Simulation summary

crystal, space group, system, functional, result, observed
InAl2P3, I-4m2, -, PET-MAD-S 1.6 (machine-learned potential), mean lattice thermal conductivity at 300 K 32.21 W/(m K); lattice thermal conductivity across the c axis at 300 K 37.96 W/(m K); mean lattice thermal conductivity at 300 K with a single isotope of each element 32.27 W/(m K), -
NiAg3, P-6m2, -, PET-OMat-S (machine-learned potential), lowest optical phonon at the zone centre (negative if imaginary) 50.04 cm⁻¹, -
Rb2PtGe2, P-3m1, -, SevenNet-l3i5+D3(BJ) (machine-learned potential), lowest optical phonon at the zone centre (negative if imaginary) -60.85 cm⁻¹, -
CaHgZnTe3, P3m1, -, DFT-PBEsol, lowest optical phonon at the zone centre (negative if imaginary) 10.88 cm⁻¹, -
AlB2-type ZrB2, -, at 7.5 gigapascals, DFT (LDA), volume 9.6 Å³ per atom, ZrB2 (P6/mmm) at ambient pressure: volume 10.18 Å³/atom (diffraction)
zincblende ZnO, -, "(001) biaxial strain, ε∥ = +2.25%, ε⊥ = 0", PET-MAD-S 1.6+D3(BJ) (machine-learned potential), "energy relative to the unstrained cell 11.10 meV/atom; mean in-plane stress, positive in tension 6.461 GPa", -
GeC, R-3m, -, GFN1-xTB (tight binding), volume 12.9 Å³ per atom, -
GaBAsSb, R3m, "+2.4% biaxial strain in the (0001) plane, other dimensions held", HSE06@PBE, computed smallest direct gap 1.207 eV, -
InAlP2, P-4m2, -0.8% uniaxial strain along [110], GFN1-xTB (tight binding), "energy relative to the unstrained cell 0.269 meV/atom; uniaxial stress, positive in tension -0.454 GPa", -
zincblende GaAs, -, at 6 gigapascals, PET-OMat-S (machine-learned potential), volume 21.9 Å³ per atom, GaAs (F-43m) at ambient pressure: volume 22.59 Å³/atom (diffraction)
ScInN2, R-3m, -, DFT (LDA), electron effective mass 0.40 electron masses, -
Ir2RhPt, P4mm, -, DFT-r2SCAN, density of states within about 0.2 eV of the Fermi level 1.015 states/eV per atom; mean Fermi velocity 5.082 10⁵ m/s; shear modulus (Hill average) 169.7 GPa; Young's modulus (Hill average) 432.7 GPa; elastic constant C11 592.1 GPa; elastic constant C12 158.1 GPa, -